Compound  Space group  System  Functional  Remark  Result  experimental value
B4 zinc monoxide  -  -  GGA-PBEsol  -  elastic modulus C33 217.0 GPa; elastic modulus C44 35.99 GPa  C33 = 209.5 GPa (300 K), C44 = 44.1 GPa (zincite, single crystal, 298 K)
InGa4AlN6  P3m1, no. 156  -  GGA-PBEsol  -  formation energy -0.61 eV atom⁻¹  -
Ag2Pb  Fm-3m  -  EAM (force field)  -  elastic modulus C11 49.97 GPa; elastic modulus C12 65.05 GPa; elastic modulus C44 -13.15 GPa  -
WMoRu6  P-6m2, no. 187  (0001) in-plane biaxial strain of +1%  GGA-PBE  -  DOS within ~0.2 eV of E_F 1.010 states/eV per atom  -
SnPbSeTe  Cm, no. 8  -  GGA-PBEsol  -  density ρ 7.473 g/cc; average nearest-neighbor distance ⟨d_NN⟩ 3.009 Å; a 14.54 Å; cell length b 4.373 Å; c-axis length 7.548 Å; angle between the a and c axes of the conventional cell 99.62 °  -
Sr3Ca3Au2Hg2  Amm2  -1% biaxial strain in the (001) plane  GGA-PBEsol  -  cell volume per atom 30.0 Å³ per atom  -
Pb2CGe  P-4m2  -  GGA-PBEsol  -  wavenumber of the lowest-lying optical phonon at the Brillouin zone centre (negative if imaginary) 39.32 cm⁻¹  -
HfTiSi2  Pmn21, no. 31  [100] axis strained uniaxially by +2%  GGA-PBEsol  -  maximum first-shell bond length around hafnium 2.868 Å; mean transverse strain ε_trans -0.558 %  -
GeC3O8  C2, no. 5  -  HSE06  -  computed minimum direct energy gap 6.517 eV  -
WMo3SSe7  -  two-dimensional (2D) nanosheet, +2% in-plane biaxial strain  HSE06@PBE  doubtful  EA 3.88 eV  -
SrAl2SnO6  I-42m, no. 121  -  r²SCAN  -  formation energy -2.73 eV atom⁻¹  -
NbCrN2  P-6m2, no. 187  -  GGA-PBE  -  density ρ 7.422 g/cc; average nearest-neighbor distance ⟨d_NN⟩ 2.114 Å; a 2.861 Å; c-axis length 5.457 Å; ⟨d⟩ from the Cr site to its 6 NNs 2.084 Å  -
orthorhombic tridymite (silicon(IV) oxide)  C2221, no. 20  [010] axis strained uniaxially by +1.5%  Vashishta (force field)  -  strain energy 0.521 meV per atom; σ (uniaxial, tension positive) 0.799 GPa  -
hexagonal boron nitride  -  (0001) in-plane biaxial strain of +1.5%  LDA  -  cell volume per atom 9.0 Å³ per atom  unstrained BN (P63/mmc): volume = 9.04 Å³/atom (diffraction)
Al2O3  Fdd2  -  HSE03  -  computed minimum direct energy gap 5.884 eV  Al2O3 (α (sapphire), R-3c): band gap = 8.8 eV
Sb4SeTe5  Cm  -  LDA  doubtful: it includes the strain energy of another functional's geometry  formation energy -0.08 eV atom⁻¹  -
Cs4PbCl6  R-3c, no. 167  (11-20) in-plane biaxial strain of -2.4%  GGA-PBE  doubtful  reciprocal of the direction-averaged inverse hole effective mass 4.660 m_0  -
ErCoMnSi2  I-4m2, no. 119  -  SevenNet-0 (machine-learned potential)  not the ground state; without LO-TO splitting  maximum zone-center phonon frequency (no LO-TO splitting) 361 cm⁻¹  -
Al4Nb3C6  R-3m, no. 166  -  PET-OMat-S (machine-learned potential)  -  wavenumber of the lowest-lying optical phonon at the Brillouin zone centre (negative if imaginary) 89.95 cm⁻¹  -
Li5NCl2  R-3m, no. 166  [1-100] axis strained uniaxially by -1.5%  r²SCAN  without LO-TO splitting  maximum zone-center phonon frequency (no LO-TO splitting) 665 cm⁻¹  -
TaNbN  P3m1, no. 156  -  GGA-PBEsol  -  a 3.099 Å; c-axis length 4.797 Å; density ρ 11.98 g/cc; average nearest-neighbor distance ⟨d_NN⟩ 2.152 Å  -
ZnTiIr2  Fm-3m  -2.4% biaxial strain in the (111) plane  LDA  doubtful  DOS within ~0.2 eV of E_F 0.093 states/eV per atom  -
Mn11In4Sn  P2/m, no. 10  -  GGA-PBE  -  formation energy 0.27 eV atom⁻¹  -
indium oxide fluoride  Fddd, no. 70  shear strain of +4.5% between the [100] and [010] directions  GGA-PBEsol  -  strain energy 5.728 meV per atom; tangential stress 3.236 GPa  -
CuGaCl4  Cmmm, no. 65  under an applied pressure of 8 GPa  HSE06  -  computed minimum direct energy gap 1.981 eV  -
NbW3S8  Pmm2, no. 25  (010) in-plane biaxial strain of +1%  PBE+D3(BJ)  -  cell volume per atom 17.9 Å³ per atom  -
CuMn2BiSe4  Cm, no. 8  [010] axis strained uniaxially by -1%  GGA-PBEsol  -  computed bandgap 0.27 eV  -
Cd5Ga3  Pmmm, no. 47  (010) in-plane biaxial strain of +3%  PBEsol+D3  -  DOS within ~0.2 eV of E_F 0.350 states/eV per atom  -
La2GeCl2  R-3m, no. 166  -  rev-vdW-DF2  -  formation energy -1.81 eV atom⁻¹  -
plumbous oxide  -  two-dimensional (2D) nanosheet, uniaxially strained in-plane by +3%, normal to a shortest lattice vector  r²SCAN  -  EA 1.83 eV  -
fluorite-type strontium dichloride  -  -  HSE06  -  computed bandgap 6.39 eV  band gap = 7.5 eV
Al2PAs  Cm, no. 8  -  SCAN  doubtful: it includes the strain energy of another functional's geometry  relative total energy (Cc phase taken as zero) 0.57 meV per atom  -